Crystal  Symmetry  System  Method  Remark  Result  lab value
BaTiO<sub>3</sub> (barium titanate)  C222<sub>1</sub>  +1% uniaxial strain along [001]  GGA-PBE  -  unit-cell parameter a 5.846 Å; b 9.988 Å; lattice parameter c 14.28 Å; crystal density 5.571 g/cm3; mean nearest-neighbor separation 2.084 Å; shortest bond length from O to its first coordination sphere 1.855 Å  unstrained BaTiO3 (tetragonal, P4mm): density 6.02 g/cm³ (calculated from crystal structure)
LaVO2S  P4/mmm  -  PET-OMat-S (machine-learned potential)  not the ground state  isotropic shear modulus μ (Hill approximation) 54.04 GPa; Hill-averaged Young's modulus 141.6 GPa; elastic constant C<sub>11</sub> 241.6 GPa; elastic constant C<sub>12</sub> 139.6 GPa; elastic constant C<sub>13</sub> 32.75 GPa; elastic constant C<sub>33</sub> 242.6 GPa  -
NiO (nickel oxide)  Fm-3m  -  HSEsol  not the ground state  largest local magnetic moment (spin contribution) 1.728 μ_B  ordered moment 2 μB (rock salt, for Ni)
NaLiNb<sub>2</sub>O<sub>6</sub>  R3  -1% biaxial strain in the (10-10) plane  GGA-PBE  -  strain energy per atom 1.650 meV/atom; average in-plane stress (tensile positive) -1.983 GPa  -
A15 Nb3Pt  Pm-3n  -  LAK  -  electronic density of states near the Fermi level (within about 0.2 eV) 1.208 states/eV per atom  -
CdGeP<sub>2</sub> (cadmium germanium phosphide)  I-42d  on the lattice of CdGeAs2  r²SCAN  -  mean nearest-neighbor separation 2.487 Å; ⟨d<sub>NN</sub>⟩ (P site, 4-fold coordination) 2.551 Å  -
ordered Cd<sub>0.25</sub>Hg<sub>0.75</sub>Te  P-4m2  +4.5% shear strain between [100] and [001]  Stillinger-Weber (force field)  without LO-TO splitting  highest optical phonon frequency at Γ 192 1/cm  -
manganese metagermanate ilmenite  -  +0.8% biaxial strain in the (0001) plane  GGA-PBE  -  largest local magnetic moment (spin contribution) 4.765 μ_B  MnGeO3 (R-3): ordered moment 4.6 μB (for Mn, at 4.2 K, by neutron diffraction, on a powder)
ordered Hf<sub>0.5</sub>Zr<sub>0.5</sub>O<sub>2</sub>  Pmmn  +3% uniaxial strain along [010], other dimensions held  GGA-PBE  -  mean nearest-neighbor separation 2.084 Å; shortest bond length from Zr to its first coordination sphere 2.075 Å; longest center-to-vertex distance in the Zr coordination polyhedron 2.104 Å  -
ScBi<sub>2</sub>GaO<sub>6</sub>  R3  -1.5% uniaxial strain along [0001], other dimensions held  MACE-MPA-0 (machine-learned potential)  -  strain energy per atom 1.302 meV/atom; uniaxial stress (tension positive) -2.045 GPa  -
BaTi2HfO6  P4/mmm  -  MACE-MPA-0 (machine-learned potential)  -  volume 12 Å³ per atom  -
W<sub>2</sub>Mo<sub>2</sub>BP  P2<sub>1</sub>  +1.5% uniaxial strain along [100], other dimensions held  GGA-PBEsol  -  electronic density of states near the Fermi level (within about 0.4 eV) 0.554 states/eV per atom; strain energy per atom 4.438 meV/atom; uniaxial stress (tension positive) 6.947 GPa  -
RbCd<sub>2</sub>AsS  I-4m2  -  GGA-PBE  without LO-TO splitting  highest optical phonon frequency at Γ 286 1/cm  -
ordered Cd<sub>0.5</sub>Zn<sub>0.5</sub>S  P-4m2  -4.5% biaxial strain in the (001) plane  GGA-PBE  -  unit-cell parameter a 3.820 Å; lattice parameter c 6.060 Å; crystal density 4.544 g/cm3; mean nearest-neighbor separation 2.394 Å; shortest bond length from Cd to its first coordination sphere 2.534 Å; longest center-to-vertex distance in the Cd coordination polyhedron 2.534 Å  -
GaAlAsSb  Pmm2  -3% biaxial strain in the (001) plane  GGA-PBE  -  strain energy per atom 14.65 meV/atom; average in-plane stress (tensile positive) -2.994 GPa  -
Sn<sub>2</sub>CGe  Pm  at 6 GPa  GGA-PBEsol  -  longest center-to-vertex distance in the Ge coordination polyhedron 2.134 Å; (V − V<sub>0</sub>)/V<sub>0</sub> -7.298 %  -
Li<sub>2</sub>HgI<sub>4</sub>  I-4  -  PET-OMat-S+D3(BJ) (machine-learned potential)  -  elastic constant C<sub>44</sub> 7.95 GPa; ν<sub>VRH</sub> 0.337; aggregate compressional wave velocity V<sub>P</sub> 2.135 km s⁻¹; transverse wave speed c<sub>T</sub> in a polycrystalline solid 1.058 km s⁻¹; Θ<sub>D</sub> (elastic) 108.4 K  -
anatase titanium dioxide  -  -  GFN1-xTB (tight binding)  -  volume 10 Å³ per atom  volume 11.17 Å³/atom (diffraction)
Al<sub>4</sub>P<sub>2</sub>AsSb  Cm  -  PBE+D3  -  hole conductivity effective mass (directional harmonic mean) 0.253 m_0  -
BaMg<sub>2</sub>Bi<sub>2</sub>  P-3m1  -  PET-OMat-S (machine-learned potential)  -  enthalpy of formation -0.6 eV/atom  -
ordered W<sub>0.5</sub>Mo<sub>0.5</sub>S<sub>2</sub>  -  freestanding sheet  PBE0  -  ionization potential (IP) 6.6 eV  -
spinel CdY2Se4  Fd-3m  +0.75% shear strain between [110] and [001]  GGA-PBEsol  -  hole conductivity effective mass (directional harmonic mean) 0.315 m_0; strain energy per atom 0.119 meV/atom; shear stress τ 0.176 GPa  -
CrMoN2  Cm  -  SCAN  doubtful: the cells may differ in a second way, such as a distortion that only some of them made, so their differences needn't come from the stated change  electronic density of states near the Fermi level (within about 0.4 eV) 0.482 states/eV per atom  -
NbGa3  I4/mmm  -  PET-MAD-S 1.6 (machine-learned potential)  -  enthalpy of formation -0.3 eV/atom  -
HfMoS<sub>5</sub>  I4mm  at 3 GPa  GGA-PBE  -  unit-cell parameter a 6.477 Å; lattice parameter c 10.96 Å; crystal density 3.140 g/cm3; mean nearest-neighbor separation 2.258 Å; shortest bond length from S to its first coordination sphere 2.175 Å; longest center-to-vertex distance in the S coordination polyhedron 2.400 Å  -
Tl<sub>3</sub>NbSe<sub>4</sub>  I-43m  -  GGA-PBE  -  hole conductivity effective mass (directional harmonic mean) 0.719 m_0  -
TaNbNi<sub>2</sub>Al<sub>4</sub>  Cm  -  GGA-PBEsol  -  unit-cell parameter a 8.925 Å; b 3.764 Å; lattice parameter c 7.571 Å; crystal density 7.189 g/cm3; mean nearest-neighbor separation 2.646 Å; angle β between the conventional lattice vectors a and c 115.0 °  -
CoCl<sub>2</sub> (cobalt chloride)  -  freestanding sheet, +2.4% biaxial strain in its plane  HSE  -  electron affinity χ 4.1 eV  -
RhCo  P3m1  -  r²SCAN  -  computed E<sub>gap</sub> 0.0 eV  -
Hf2S3Se  -  sheet, +0.75% uniaxial strain in its plane, at right angles to a shortest lattice vector  PET-OMat-S+D3(BJ) (machine-learned potential)  -  strain energy per atom 0.487 meV/atom; uniaxial stress (tension positive) 0.542 N/m  -
Sr<sub>2</sub>TiMnO<sub>6</sub>  P4/mmm  -  HSE  not the ground state  net magnetic moment μ 0.3 Bohr magnetons per atom  -
ordered GeSe<sub>0.5</sub>Te<sub>0.5</sub>  R-3m  at 1.5 GPa  GLLB-SC  -  computed E<sub>gap</sub> 0.5 eV  -